Computed values

## CdSnSbP (space group Cc)
HSE06 results
calculated Eg^dir: 0.59 eV

## SrAlTaO₅ (space group C2/c)
HSE06 results
calculated Eg^dir: 5.67 eV
ρ_calc: 5.86 g/cm^3
energy relative to competing phases: -5 meV/atom

## SrSiF₆ (space group R-3m)
HSE06 results
calculated Eg^dir: 10.20 eV

## Lu₂WO₆ (space group P2₁2₁2₁)
HSE06 results
calculated Eg^dir: 5.01 eV

## Mg₂HgTe₃ (space group Cc)
r2SCAN+rVV10 results
calculated Eg^dir: 1.71 eV

## Ti₂SiO₆ (space group P-31m)
B3LYP results
calculated Eg^dir: 3.95 eV
ρ_calc: 4.36 g/cm^3
energy relative to competing phases: 350 meV/atom

## wurtzite CdSe (space group P63mc)
HSE06 results
calculated Eg^dir: 1.58 eV
experiment: band gap 1.74 eV (hexagonal)

## Ge₂MoO₅ (space group P2₁/c)
HSE06 results
calculated Eg^dir: 2.50 eV

## ordered Cd₀.₇₅Zn₀.₂₅Se (space group P-43m)
HSE06 results
calculated Eg^dir: 1.65 eV

## ZB GaAs
HSEsol results
calculated Eg^dir: 1.42 eV
ρ_calc: 5.39 g/cm^3
energy relative to competing phases: -450 meV/atom
experiment: band gap 1.42 eV (296 K, photoluminescence peak), density 5.31 g/cm³ (zincblende, 300 K)

## columbite MgNb₂O₆
HSE06 results
calculated Eg^dir: 5.30 eV
ρ_calc: 5.00 g/cm^3
energy relative to competing phases: -43 meV/atom
experiment: optical gap 4.2 eV (single crystal, 15 K, optical absorption edge), density 4.99 g/cm³ (magnocolumbite)

## Bi₂TeS₂ (space group R3m)
HSE06 results
calculated Eg^dir: 1.16 eV

## orthorhombic perovskite NaTaO₃ (space group Pnma)
PBE0 results
calculated Eg^dir: 4.93 eV
calculated Eg (with SOC): 4.82 eV
ρ_calc: 7.12 g/cm^3
energy relative to competing phases: -52 meV/atom
experiment: band gap 4.1 eV (orthorhombic, direct), band gap 4.0 eV (perovskite, powder, solid-state synthesis at 850 °C), density 7.127 g/cm³ (single crystal)

## Ag₂CdGeS₄ (space group Pmn2₁)
HSE06 results
calculated Eg^dir: 1.79 eV
experiment: Ag2CdGeS4 (orthorhombic, Pna2_1, Pna21): band gap 2.32 eV

## Ag₂SiSe₃ (space group P2₁/c)
HSE06 results
calculated Eg^dir: 1.77 eV

## orthorhombic CaZrO₃ (space group Pnma)
HSE06 results
calculated Eg^dir: 5.64 eV
calculated Eg (with SOC): 5.63 eV